DFT results

Calculations on Li4Zn5Si3 in P-6m2 with r²SCAN+rVV10 yield a V/N of 14 A^3/atom.
Calculations on PtTaTe5 in Cmcm with r²SCAN+rVV10 yield a V/N of 28 A^3/atom.
Calculations on VP4 in C2/c with PBEsol yield a V/N of 15 A^3/atom.
Calculations on TlBiS2 in P-6m2 with optB86b-vdW yield a V/N of 27 A^3/atom. Experiment gives TlBiS2 (R-3m) a volume of 26.59 Å³/atom (295 K, diffraction).
Calculations on LuOI in P4/nmm with vdW-DF3-opt2 yield a V/N of 23 A^3/atom. In the lab, LuOI (P4/nmm) shows a volume of 22.80 Å³/atom (293 K, diffraction).
Calculations on AlH3 in P63/mmc with HSE06+D3 yield a V/N of 10 A^3/atom. In experiments on AlH3 (Pnnm), the volume is 9.52 Å³/atom (293 K, diffraction).
Calculations on HgZnTe2 in P-4m2 with r²SCAN+rVV10 yield a V/N of 31 A^3/atom.
With r²SCAN+rVV10, we obtain for GaGeSe in R-3m a V/N of 24 A^3/atom.
With r²SCAN+rVV10, we obtain for Zn2NF in P4_12_12 a V/N of 14 A^3/atom.
Calculations on Li2Al3Si in P-4m2 with r2SCAN yield a V/N of 19 A^3/atom.
Calculations on CsKLiGaF6 in F-43m with r2SCAN yield a V/N of 14 A^3/atom.
Calculations on 2H-WSe2 in P63/mmc with r2SCAN yield a V/N of 22 A^3/atom. Measurements on WSe2 (P63/mmc) find a volume of 20.15 Å³/atom (diffraction).
With optB86b-vdW, we obtain for AuSiP in P-6m2 a V/N of 20 A^3/atom.
With r2SCAN, we obtain for HfTaCN in P4/mmm a V/N of 11 A^3/atom.
Calculations on GeCl2 in Pbcn with rev-vdW-DF2 yield a V/N of 28 A^3/atom.
Calculations on β-V2O5 with r²SCAN+rVV10 yield a V/N of 11 A^3/atom. Experimentally, V2O5 (Pmmn) has a volume of 12.65 Å³/atom (diffraction).
With r²SCAN+rVV10, we obtain for Zr2NCl2 in P-3m1 a V/N of 18 A^3/atom.
With r2SCAN, we obtain for Li2MgSnTe4 in I-42m a V/N of 33 A^3/atom.
Calculations on GeHPO3 in Pc with r2SCAN yield a V/N of 16 A^3/atom.
With r²SCAN+rVV10, we obtain for CdAsS3 in C2/m a V/N of 23 A^3/atom.
With optB86b-vdW, we obtain for Tl3In2F7 in P1 a V/N of 20 A^3/atom.
Calculations on K2NaInSb2 in Cmce with r²SCAN+rVV10 yield a V/N of 33 A^3/atom.
Calculations on Lu2ZrH2O4 in I4/mmm with r2SCAN yield a V/N of 12 A^3/atom.
With r2SCAN, we obtain for Li2HgB2 in R-3m a V/N of 13 A^3/atom.
Calculations on NaPbF3 in R3c with PBEsol yield a V/N of 16 A^3/atom.
Calculations on CaYbIn4 in P-6m2 with r2SCAN yield a V/N of 27 A^3/atom.
Calculations on Rb2AuBi in Cmcm with r2SCAN yield a V/N of 40 A^3/atom.
With HSE06, we obtain for InGeSbO6 in P312 a V/N of 11 A^3/atom.
With r²SCAN+rVV10, we obtain for CsAgP2 in Pcca a V/N of 28 A^3/atom.
Calculations on Cu2SiSe4 in I-42m with r2SCAN yield a V/N of 22 A^3/atom.
Calculations on BaGa7 in P4/mmm with r2SCAN yield a V/N of 21 A^3/atom.
With r2SCAN, we obtain for Pr2O2Se in Amm2 a V/N of 21 A^3/atom. Experiment gives Pr2O2Se (P-3m1) a volume of 19.66 Å³/atom (diffraction).